We ran DFT-HSE06 on MgHgTe2 (space group Pmn21) (-1.5% uniaxial strain along [010]) and found that its mean electron mass is 0.11 m_e.
We ran vdW-DF-C09 on AlCo3W2 (space group P4/mmm) (lattice parameters set to Ti2Co3Al values) and found that its net moment is 0.6 μB/atom.
We ran vdW-DF-cx on L10 IrTi (-0.8% uniaxial deformation along [001]) and found that its density of states within about 0.2 eV of the Fermi level is 0.977 states/eV per atom, its mean Fermi velocity is 4.227 10⁵ m/s and its uniaxial stress, positive in tension is -1.757 GPa.
When FeHf2PtSb2 (space group I-42d) (under biaxial strain of +2.4% in the (001) plane, other dimensions fixed) is calculated with AK13 (remark: doubtful: the result may have an error that comes from the set-up or the analysis), the mean electron mass is 1.14 m_e.
When C24H28N2O4 (space group C2/c) (at 1 GPa) is calculated with r2SCAN+rVV10, the volume is 8 Å³/atom. In experiments on C24H28N2O4 (C2/c) at ambient pressure, the volume is 9.47 Å³/atom (173 K, diffraction).
We ran GLLB-SC on AuCaGeNaS4 (space group C2) (under biaxial strain of -4.5% in the (010) plane, other dimensions fixed) and found that its mean electron mass is 0.56 m_e.
When CsO8ScTe2 (space group P-3m1) is calculated with MACE-MPA-0 (machine-learned potential) (remark: without LO-TO splitting), the top optical phonon is 852 cm-1.
When HfMoSi (space group P-62m) is calculated with optPBE-vdW, the density of states within about 0.2 eV of the Fermi level is 1.063 states/eV per atom.
We ran DFT-PBEsol on AgCuPS4 (space group I-4) ((001) in-plane biaxial strain of -1.5%) and found that its volume is 21 Å³/atom.
When LaYO3 (space group P-6m2) is calculated with DFT-PBEsol, the volume is 20 Å³/atom.
When C18H10Cl2P2O4 (space group P21/c) is calculated with TASK, the density of states within about 0.4 eV of the Fermi level is 0.074 states/eV per atom.
When AsSbTe3 (space group P21/m) is calculated with DFT-HSE06, the calculated smallest direct gap is 0.840 eV.